Simulation summary

According to r2SCAN, monoclinic RhNiTe₄ (space group P2₁/c) has a shear modulus of 50 GPa and a Young's modulus (Y) of 124 GPa.

According to r2SCAN, NaBa3Sc2InAs2O5 (space group I-4m2) has a shear modulus of 49 GPa and a Young's modulus (Y) of 120 GPa.

According to r2SCAN, orthorhombic BePt₂Si (space group Pmn2₁) has a shear modulus of 70 GPa and a Young's modulus (Y) of 186 GPa.

According to r²SCAN+U+rVV10, CrSi4O11 (space group P21) has a shear modulus of 17.8 GPa and a Young's modulus (Y) of 45.7 GPa.

According to r²SCAN+rVV10, monoclinic LaCO (space group C2/m) has a shear modulus of 25 GPa and a Young's modulus (Y) of 69 GPa.

At the r²SCAN+D4 level, monoclinic TeS₂ (space group C2) shows a shear modulus of 10 GPa and a Young's modulus (Y) of 25 GPa.

According to r2SCAN, tetragonal Pd₅V (space group P4/nmm) has a shear modulus of 72 GPa and a Young's modulus (Y) of 192 GPa.

According to r2SCAN, tetragonal Co₄Mo₄Si₇ (space group I4/mmm) has a shear modulus of 126.1 GPa and a Young's modulus (Y) of 322 GPa.

At the r²SCAN+rVV10 level, rhombohedral B₆O (space group R-3m) shows a shear modulus of 219 GPa and a Young's modulus (Y) of 503 GPa. In experiments on it, the shear modulus is 206 GPa (polycrystal) and the Young's modulus is 470 GPa (ceramic, 298 K, with <1% boron, extrapolated to zero porosity).

According to r2SCAN, TiMnCo4Ge2 (space group R-3m) has a shear modulus of 102 GPa and a Young's modulus (Y) of 262 GPa.

According to r2SCAN, CaMgMo2N4 (space group P-3m1) has a shear modulus of 180 GPa and a Young's modulus (Y) of 435 GPa.

At the r2SCAN level, MoMn4C2 (space group Cmcm) shows a shear modulus of 79 GPa and a Young's modulus (Y) of 193 GPa.

According to r²SCAN+U, monoclinic FeO (space group C2/c) has a shear modulus of 62 GPa and a Young's modulus (Y) of 165 GPa. Experimentally, FeO (wüstite, Fm-3m) has a shear modulus of 47 GPa (298 K, polycrystalline average).

At the r2SCAN level, Na4IrO4 (space group I4/m) shows a shear modulus of 29 GPa and a Young's modulus (Y) of 73 GPa.

At the r2SCAN level, cubic CrCsN₂ (space group Fd-3m) shows a shear modulus of 52 GPa and a Young's modulus (Y) of 135 GPa.

At the r²SCAN+D4 level, monoclinic La₄SbO₄I (space group P2/m) shows a shear modulus of 43 GPa and a Young's modulus (Y) of 111 GPa.